formula  symmetry  system  measured  theory  remark  result
Al2CrMn  #225  -  -  r²SCAN+rVV10  -  magnetic moment 1.18 Bohr magnetons per atom
HfSi8Ti3  #38  -  -  PBEsol  -  a 7.160 Å; b-axis length 3.562 Å; lattice parameter c 13.65 Å; crystallographic density D_x 5.217 g/cm^3; average nearest-neighbor distance ⟨d_NN⟩ 2.501 Å
AuGa3  Fm-3m  -  -  optB86b-vdW  -  DOS near E_F (about ±0.2 eV) 0.321 states/eV per atom; average electron speed at the Fermi level 11.13 10⁵ m/s
ilmenite CdO3Ti  -  ε_biax = +1% in the (0001) plane  CdO3Ti (R-3): band gap = 4.03 eV (film, 174.85 nm, UV-Vis transmission)  HSE06  -  theoretical direct gap E_g,dir 4.739 eV
ScGaN2  R-3m  +0.5% biaxial strain in the (0001) plane  -  LDA  -  mean atomic volume 10.2 Å³ per atom
Ca  #139  -  Ca (Fm-3m): volume = 43.34 Å³/atom (diffraction)  PBEsol  -  mean atomic volume 40.4 Å³ per atom
Ge2S2Sc2Te3  #8  pressure: 1.5 GPa  -  WC  -  mean atomic volume 24.6 Å³ per atom
CoCu2S4Sn  #5  -  CoCu2S4Sn (I-42m): volume = 19.63 Å³/atom (diffraction)  PBE  -  mean atomic volume 19.7 Å³ per atom
Sr2HfTiO6  C2/m  -  -  MACE-MPA-0 (machine-learned potential)  -  heat of formation -3.41 eV per atom
Al2AsGaSb2  #44  ε_biax = +1% in the (001) plane  -  r2SCAN  -  longest Ga bond length in the first coordination shell 2.660 Å; strain along the (001) plane normal -0.937 %
BePbS2  #140  -  -  PET-OMat-S (machine-learned potential)  -  mean atomic volume 19.6 Å³ per atom
BaO6SrTiZr  #25  -1.6% uniaxial strain parallel to [001]  -  PBEsol  -  a 4.079 Å; b-axis length 5.735 Å; lattice parameter c 5.628 Å; crystallographic density D_x 5.802 g/cm^3; average nearest-neighbor distance ⟨d_NN⟩ 2.149 Å; shortest center-to-vertex distance in the O coordination polyhedron 1.949 Å
TaMoSe4  P2/m  -  -  LDA (VWN)  -  theoretical electronic band gap 0.00 eV
LaNaO12Sr2Ti4  #111  ε_biax = +1.6% in the (001) plane  -  revPBE+U  -  theoretical direct gap E_g,dir 2.244 eV
trigonal Te  P3121  +0.75% biaxial strain in the (0001) plane  unstrained Te (trigonal, P3121): highest zone-centre phonon = 140 cm⁻¹ (300 K, Raman scattering)  PBEsol+D3  without LO-TO splitting  ω_max(Γ) 123 cm⁻¹
HfNbSi2  #47  -  -  PW91  -  DOS near E_F (about ±0.2 eV) 0.544 states/eV per atom; average electron speed at the Fermi level 5.303 10⁵ m/s